Calculations on rhombohedral ordered K0.5Li0.5Ta0.5Nb0.5O3 (R3) with DFT-LDA yield a formation energy of -2.9 eV per atom.

Calculations on Ca2HfRuO6 (I4/m) with DFT-LDA (remark: doubtful: it includes the strain energy of another functional's geometry) yield a formation energy of -3.0 eV per atom.

With rSCAN, we obtain for rhombohedral HfZrTiSe6 (R3) (remark: doubtful: it includes the strain energy of another functional's geometry) a formation energy of -1.4 eV per atom.

With SevenNet-0 (machine-learned potential), we obtain for orthorhombic Fe5Pt3 (Cmmm) (remark: doubtful: it relaxed to a cell whose proportions differ from the given one's by over 8%) a formation energy of -0.2 eV per atom.

Calculations on In2PSb (P-4m2) with DFT-LDA (remark: doubtful: it includes the strain energy of another functional's geometry) yield a formation energy of -0.1 eV per atom.

With r²SCAN, we obtain for Cu2SnS3 (Cc) a formation energy of -0.4 eV per atom. As measured, it has a formation enthalpy of -264 kJ/mol, or -0.456 eV per atom (from its formation enthalpy from sulphides).

With DFT-LDA, we obtain for ZrWMnOs (I-4m2) (remark: doubtful: it includes the strain energy of another functional's geometry) a formation energy of 0.0 eV per atom.

Calculations on W8CoPdSi2 (P422) with GGA-PBEsol yield a formation energy of 0.0 eV per atom.

With GGA-PBEsol, we obtain for monoclinic Ga4Al2N3Sb3 (Cm) a formation energy of -0.2 eV per atom.

Calculations on monoclinic ordered W0.75Mo0.25HfSi2 (Pm) with GGA-PBEsol yield a formation energy of -0.4 eV per atom.

Calculations on monoclinic ordered In0.375Ga0.625N (Pm) with DFT-LDA (remark: doubtful: it includes the strain energy of another functional's geometry) yield a formation energy of -0.5 eV per atom.

With BLYP, we obtain for tetragonal TiAlSb2 (P-4m2) (remark: doubtful: it includes the strain energy of another functional's geometry) a formation energy of -0.1 eV per atom.

Calculations on monoclinic YTaSe4 (C2/c) with SevenNet-l3i5 (machine-learned potential) yield a formation energy of -1.1 eV per atom.

Calculations on Na6TaNbO16 (C2) with GGA-PBE yield a formation energy of -1.4 eV per atom.

With DFT-LDA, we obtain for trigonal Ti3W3Al2C4 (P-3m1) (remark: doubtful: it includes the strain energy of another functional's geometry) a formation energy of -0.5 eV per atom.

With LAK, we obtain for Li3Al2Sb2 (C2/m) (remark: doubtful: it includes the strain energy of another functional's geometry) a formation energy of 0.0 eV per atom.

With GGA-PBE, we obtain for rhombohedral ordered Mg0.5Zn0.5Se (R-3m) a formation energy of -0.8 eV per atom.

With optB88-vdW, we obtain for trigonal Ta2TiC3 (P-3m1) (remark: doubtful: it includes the strain energy of another functional's geometry) a formation energy of -0.9 eV per atom.

Calculations on rhombohedral ordered Hg0.5Mg0.5Se (R3m) with GGA-PBEsol yield a formation energy of -0.7 eV per atom.

With GGA-PBEsol, we obtain for cubic MnCoNi2 (F-43m) a formation energy of 0.1 eV per atom.

Calculations on MnFeAl2 (P4/mmm) with optB86b-vdW (remark: doubtful: it includes the strain energy of another functional's geometry) yield a formation energy of -0.3 eV per atom.

With SevenNet-l3i5 (machine-learned potential), we obtain for trigonal ordered CrW0.5Mo0.5N2 (P3m1) a formation energy of -0.4 eV per atom.

Calculations on CdIn4As4Te (R3m) with MACE-MPA-0 (machine-learned potential) yield a formation energy of -0.3 eV per atom.

With GGA-PBE, we obtain for a sheet of ZrNbSe2Te2 a formation energy of -0.8 eV per atom.

With revPBE, we obtain for trigonal Ta2Si4CGe5 (P3m1) (remark: doubtful: it includes the strain energy of another functional's geometry) a formation energy of 0.5 eV per atom.

With AM05, we obtain for trigonal HfNb2CN2 (P3m1) (remark: doubtful: it includes the strain energy of another functional's geometry) a formation energy of -1.3 eV per atom.

With vdW-DF, we obtain for rhombohedral CuNiTe2 (R-3m) a formation energy of 0.1 eV per atom.

With GGA-PBEsol, we obtain for tetragonal ordered PbZr0.5Ti0.5O3 (P4/mmm) a formation energy of -2.4 eV per atom.

Calculations on SnSrTa2O6 (P4/mmm) with r²SCAN yield a formation energy of -2.6 eV per atom.

Calculations on HfNbO4 (I41/a) with LAK (remark: doubtful: it includes the strain energy of another functional's geometry) yield a formation energy of -3.3 eV per atom.

With GGA-PBEsol, we obtain for orthorhombic ordered Sc0.75In0.25N (Fmmm) a formation energy of -1.5 eV per atom.

With GGA-PBE, we obtain for cubic Ba2AlNbO6 (Fm-3m) a formation energy of -2.9 eV per atom.